Task: estimate the HSE06 hybrid DFT result for rhombohedral Ga3AlP2Bi2 (space group R3m).
Answer: calculated bandgap energy 0.00 eV

Q: What does r2SCAN meta-GGA give for rhombohedral Hf2PdAl3 (space group R-3m)?
A: The ρλ along the c-axis is 11.70 10⁻¹⁶ Ω m².

Task: estimate the DFT-LDA result for tetragonal CsSnBr3 (space group I4/mcm).
Answer: enthalpy of formation -1.51 eV/atom

Task: estimate the AM05 result for rhombohedral ordered W0.5Mo0.5O3 (space group R3m) (-1% uniaxial strain along [0001]).
Answer: energy difference ΔE with respect to the unstrained lattice 0.719 meV/atom and uniaxial stress (+ tensile, − compressive) -1.453 GPa

Q: What does PET-MAD-S 1.6 (machine-learned potential) give for orthorhombic SrCu2GaSn (space group Imm2)?
A: The Hill-averaged shear modulus G_H is 32.79 GPa, the Young's modulus (Voigt–Reuss–Hill average) is 83.85 GPa, the Poisson's ratio from the Hill-averaged bulk and shear moduli is 0.279, the longitudinal sound velocity v_l (polycrystalline) is 4.027 km s⁻¹, the transverse acoustic velocity v_T in polycrystalline form is 2.231 km s⁻¹ and the Debye temperature (elastic) is 271.1 K.

Q: What does HSE06 hybrid DFT give for SrNi3ZnAl (space group P2/m)?
A: The calculated bandgap energy is 0.00 eV.

Q: What does DFT (PBEsol) give for rhombohedral Cu5S2SeTe2 (space group R3m)?
A: The lowest zone-centre optic mode frequency (negative when imaginary) is 29.87 1/cm.

Q: What does r2SCAN+SOC give for tetragonal Zn4BiTeSBr (space group I-4m2)?
A: The average volume per atom is 23.3 Å³/atom.

Task: estimate the PET-MAD-S 1.6 (machine-learned potential) result for monoclinic Ti2MoSi2 (space group C2/m) (remark: doubtful: it relaxed to a cell whose proportions differ from the given one's by over 8%; without LO-TO splitting).
Answer: top zone-centre optical mode 406 1/cm

Q: What does r2SCAN+rVV10 give for kesterite Cu2ZnSnSe4 (space group I-4) (at 3 GPa)?
A: The calculated bandgap energy is 0.19 eV.
In the lab, Cu2ZnSnSe4 (kesterite, I-4) at ambient pressure shows a band gap of 1.05 eV (300 K, direct).

Task: estimate the vdW-DF3-opt1 result for monoclinic ordered Ba0.125Sr0.875Si2 (space group Pm) (remark: doubtful: it includes the strain energy of another functional's geometry).
Answer: mixing energy relative to BaSi2 and SrSi2 in the Pnma structure 11.48 meV/atom

Q: What does r2SCAN meta-GGA give for orthorhombic Ni3PtAl4 (space group Pmmm) (remark: without LO-TO splitting)?
A: The top zone-centre optical mode is 361 1/cm.

Q: What does Stillinger-Weber (force field) give for trigonal Zn2Cd4SeTe5 (space group P3m1) (-1.5% biaxial strain in the (0001) plane)?
A: The average volume per atom is 30.4 Å³/atom.

Q: What does MGGAC give for Cs2Na2SeTe (space group P4mm)?
A: The calculated bandgap energy is 3.34 eV.

Task: estimate the HSE06+BSE result for rhombohedral LuBiO3 (space group R-3).
Answer: refractive index at 589 nm including excitonic effects 2.397

Task: estimate the r2SCAN meta-GGA result for cubic PtGeS (space group P213).
Answer: hole effective mass (harmonic mean over directions) 0.341 mₑ and frequency of the highest optical mode at Γ in the computed cell 352.5 1/cm

Q: What does HSE06 hybrid DFT give for Mo2BP (space group P63/mmc)?
A: The calculated bandgap energy is 0.00 eV.

Q: What does HSE06 hybrid DFT give for hexagonal LiNbO2 (space group P63/mmc) (-2% biaxial strain in the (10-10) plane)?
A: The average volume per atom is 9.1 Å³/atom.
In experiments on unstrained LiNbO2 (P63/mmc), the volume is 9.66 Å³/atom (diffraction).

Task: estimate the HSE06 hybrid DFT result for cubic Al4N3P (space group P-43m) (at 8 GPa).
Answer: calculated bandgap energy 0.52 eV

Task: estimate the MACE-MPA-0 (machine-learned potential) result for trigonal HfMoInN (space group P-3m1) (remark: without LO-TO splitting).
Answer: top zone-centre optical mode 378 1/cm

Task: estimate the DFT (PBEsol) result for dolomite CaMgC2O6 (space group R-3) (+1.5% uniaxial strain along [0001], other dimensions held).
Answer: energy difference ΔE with respect to the unstrained lattice 0.540 meV/atom and uniaxial stress (+ tensile, − compressive) 1.614 GPa

Q: What does vdW-DF3-opt2 give for cubic VMo2Mn (space group F-43m)?
A: The average volume per atom is 13.6 Å³/atom.

Q: What does DFT (PBEsol) give for trigonal LaCuS2 (space group P3m1) (at 3 GPa)?
A: The ε_s is 15.0.

Q: What does HSE06 hybrid DFT give for MgPb3S4 (space group C2/m)?
A: The average volume per atom is 24.5 Å³/atom.